First-principles data

compound	space group	system	method	volume [Å³ per atom]	measured
W2VCrN4	Pmm2	-1% uniaxial strain along [100]	DFT-PBE	9.4	-
Sn2SSe	Pmm2	-2% biaxial strain in the (001) plane	CHGNet 0.3.0 (machine-learned potential)	26.4	-
Re2WMoO12	P4mm	-0.8% biaxial strain in the (001) plane	DFT-PBEsol	13.2	-
InI	Cmcm	-1.6% uniaxial strain along [010]	DFT-PBEsol	34.4	unstrained InI (Cmcm): volume = 37.35 Å³/atom (diffraction)